First-principles data

hexagonal Sc₂GaAlO₆ (#187), pressure: 8 GPa by DFT-LDA → volume 10.0 Å3/atom
β-gold monoselenide, relaxed from C2/m polymorph 1 by PBE+D3(BJ) → unit-cell edge length a 7.699 angstrom, b 3.763 angstrom, unit-cell parameter c 6.537 angstrom, calculated density 10.28 g/cc, mean NN distance 2.494 angstrom, conventional unit cell angle β 109.7 ° [expt.: a = 8.355, b = 3.663, c = 6.262 Å (X-ray diffraction, on the paper's own axes)]
skutterudite LaRu₄Sb₁₂ by GGA-PBE → formation energy per atom -0.35 eV per atom
trigonal Ag₂AuSn (#156), same cell size and shape as Ag₂CuSn by DFT-LDA (remark: doubtful) → electronic DOS in a window of about ±0.2 eV centered on the Fermi energy 0.297 states/eV per atom
orthorhombic Li₃TaSe₂Te₂ (#35) by PBE+SOC → direction-averaged hole mass m_h (harmonic mean) 1.353 m0
monoclinic Zn₂As₃I (#15), same cell size and shape as Hg₂As₃I by GGA-PBE → mean NN distance 2.618 angstrom, ⟨d⟩ from the Zn site to its 2 NNs 2.680 angstrom
ilmenite (TiFeO₃) by revTPSS → electronic DOS in a window of about ±0.2 eV centered on the Fermi energy 0.312 states/eV per atom, spin polarization ratio near the Fermi energy -100 %, largest single-site spin moment (m_max) 3.602 μ_B [expt.: ordered moment 4 μB (ilmenite, for Fe)]
orthorhombic WMo₂VS₈ (#25), +4.5% equibiaxial strain in (001) by GGA-PBEsol → electronic DOS in a window of about ±0.4 eV centered on the Fermi energy 0.252 states/eV per atom
tetragonal TlAlAs₂ (#123), pressure: 4.5 GPa by revPBE (remark: doubtful) → electronic DOS in a window of about ±0.2 eV centered on the Fermi energy 0.379 states/eV per atom
trigonal Sc₂Ge₂S₅ (#164) by HSE → computed minimum direct energy gap 1.357 eV
monoclinic Sc₄InN₅ (#12), -1% equibiaxial strain in (001) by GGA-PBEsol → computed energy gap 0.65 eV
monoclinic GdZnAs (#11) by PBE+U → formation energy per atom -0.69 eV per atom
PbSnS2 (P3m1) by rev-vdW-DF2 → computed minimum direct energy gap 0.866 eV
tetragonal Sr₂ZrSnO₆ (#123) by optB88-vdW+U → volume 14.1 Å3/atom
BaB2C6 (Amm2) by PET-OMat-S (machine-learned potential) → volume 13.7 Å3/atom
orthorhombic Ge₅Si (#44) by r²SCAN → computed minimum direct energy gap 0.931 eV